Calculated properties

1. TlCoBr3 (space group #167): r2SCAN+rVV10 formation energy from the elements -0.72 eV/atom
2. Cs2PtBrCl4 (space group #123): HSEsol formation energy from the elements -1.42 eV/atom
3. TlLuMg3S5 (space group #160): r2SCAN+rVV10 formation energy from the elements -1.65 eV/atom
4. CaSiP2 (space group #43): r2SCAN+rVV10 formation energy from the elements -0.81 eV/atom
5. Li2ZrSb2 (space group #164): r²SCAN formation energy from the elements -0.72 eV/atom
6. V2Mn2Fe (space group #129): r²SCAN formation energy from the elements -0.15 eV/atom
7. Si3(NH3)Cl11N (space group #143): r2SCAN+D4 formation energy from the elements -1.06 eV/atom
8. CsAl(SO4)2 (space group P-3): r²SCAN formation energy from the elements -2.06 eV/atom
9. Ca3SiN3 (space group #148): r²SCAN formation energy from the elements -1.26 eV/atom
10. MgNiO2 (space group #123): r2SCAN+U formation energy from the elements -2.16 eV/atom
11. aluminum trichloride (space group #14): r2SCAN+D4 formation energy from the elements -1.77 eV/atom [observed: AlCl3 (C2/m): formation enthalpy -704.2 kJ/mol, or -1.825 eV/atom (298.15 K)]
12. Rb2CuFeO4 (space group #82): GGA-PBE formation energy from the elements -1.21 eV/atom
13. Cu2ZnTiSe4 (space group #82): r²SCAN formation energy from the elements -0.72 eV/atom
14. FeClF2 (space group Cc): r2SCAN+U formation energy from the elements -2.02 eV/atom
15. orthorhombic calcium zirconium oxide (space group #62): HSE formation energy from the elements -3.42 eV/atom [observed: formation enthalpy -1776 kJ/mol, or -3.682 eV/atom (powder, 298.15 K, hydrofluoric acid solution calorimetry)]
16. PbLa2ReO6 (space group #2): r²SCAN formation energy from the elements -2.61 eV/atom
17. KNa2Cu3Te3 (space group #187): r²SCAN formation energy from the elements -0.63 eV/atom
18. RbCrTe3 (space group #194): GGA-PBE formation energy from the elements -0.39 eV/atom
19. Li2NiAlO4 (space group #74): r²SCAN formation energy from the elements -2.16 eV/atom
20. manganese(III) arsenate (space group #109): r2SCAN+rVV10 formation energy from the elements -1.65 eV/atom
21. Zr4CdTl (space group #141): r2SCAN+rVV10 formation energy from the elements -0.15 eV/atom
22. LiRuF4 (space group #65): r2SCAN+rVV10 formation energy from the elements -2.31 eV/atom
23. Li5MnO6 (space group C2/m): r2SCAN+U formation energy from the elements -1.70 eV/atom
24. Li2GdGaS4 (space group #121): r²SCAN formation energy from the elements -1.54 eV/atom